DFT results

compound & symmetry & system & method & remark & result & measured \\
\hline
CsRh2P2 & I4/mmm & (001) surface & r²SCAN & - & surface energy 0.34 J/m² & - \\
CuHgSe$_2$ & I$\bar{4}$2d & (116) surface & r²SCAN & - & surface energy 0.34 J/m² & - \\
AuSb7Te16F48 & P1 & - & r²SCAN+rVV10 & - & bulk modulus 26 GPa & - \\
wadsleyite (Mg2SiO4) & Imma & - & G0W0 from r²SCAN & - & theoretical band gap by G0W0 8.40 eV & Mg2SiO4 (forsterite, Pnma): band gap 7.8 eV \\
Be$_2$Sn$_2$As$_3$P & C2 & chromium-on-tin substitution & the study of a defect in HSE06 (with r²SCAN's lattice and size correction) & - & defect's acceptor level by HSE06, above the valence-band top 0.38 eV; defect's deepest level by HSE06, from the nearer band edge 0.38 eV & - \\
Cu$_2$In$_2$Te$_3$S & C2 & zinc in an interstitial position & the study of a defect (r²SCAN+rVV10, against HSE06's band edges) & - & defect's formation energy in mid-gap, under the growth that favours it 2.35 eV; interstitial's formation energy in mid-gap, from its element 1.46 eV & - \\
Li3Mg5GeSb3 & R3m & neutral Mg vacancy, Mg-rich & r²SCAN & - & formation energy 1.93 eV & - \\
CsCuMgS2 & Cmme & - & r²SCAN+U, scaled to measurement & - & energy of Mn²⁺'s emission from r2SCAN+U 2.12 eV & - \\
SrMg$_3$Zn$_{12}$Te$_{16}$ & I$\bar{4}$m2 & (114) surface & r²SCAN & - & surface energy 0.28 J/m² & - \\
SiF4 & I-43m & - & rev-vdW-DF2 & - & formation energy -3.19 eV per atom & - \\
CuGa$_5$Se$_8$ & C2 & - & r²SCAN & - & electronic permittivity by r2SCAN 8.03 & CuGa5Se8 (tetragonal ordered vacancy compound, I-42m): electronic permittivity 7 (300 K, spectroscopic ellipsometry) \\
PtGe$_4$ & Ccce & - & r²SCAN & - & magnetic moment 0.00 μB per atom & - \\
Ag$_4$In$_3$ & I4/mmm & - & r²SCAN & - & formation energy -0.01 eV per atom & - \\
Lu$_7$Y$_8$VO$_{16}$(O$_2$)$_8$ & Cm & (001) surface & r²SCAN & may be polar & surface energy 0.83 J/m² & - \\
LiCd$_4$TeSe$_3$ & R3m & non-spin-polarized & r²SCAN+rVV10 & - & theoretical band gap 0.00 eV & - \\
In3AsP2 & Cc & - & derived from HSE06, and from the study of doping limits (r²SCAN+rVV10, against HSE06's band edges) & - & span between the two doping limits 2.55 eV & - \\
Si$_2$S & Cmcm & - & r²SCAN+D4 & - & density 2.29 g/cm³; energy above competing phases 102 meV/atom & - \\
ordered In$_{1.75}$Al$_{0.25}$Se$_5$ & Cm & - & r²SCAN+rVV10 & - & density 5.22 g/cm³; energy above competing phases 51 meV/atom; cohesive energy 3.19 eV/atom & - \\
HfAsTe & Immm & - & r²SCAN+rVV10 & - & volume 22.2 Å³ per atom & - \\
ErPt$_2$Si & Pnma & (211) surface & r²SCAN & - & work function 4.27 eV & - \\
Ti2TaC3 & Pnma & - & r²SCAN & - & shear modulus 221 GPa; Young's modulus 529 GPa & - \\
LuAg$_8$Zn$_{16}$Ga$_7$S$_{32}$ & I$\bar{4}$2m & - & r²SCANh & - & magnetic moment 0.00 μB per atom & - \\
Pd2Si & P-62m & interstitial H & r²SCAN & - & change of the cell's net moment with one H atom added 0.00 μB & - \\
InGaSb2 & I-42d & - & r²SCAN+rVV10 & - & magnetic moment 0.00 μB per atom & - \\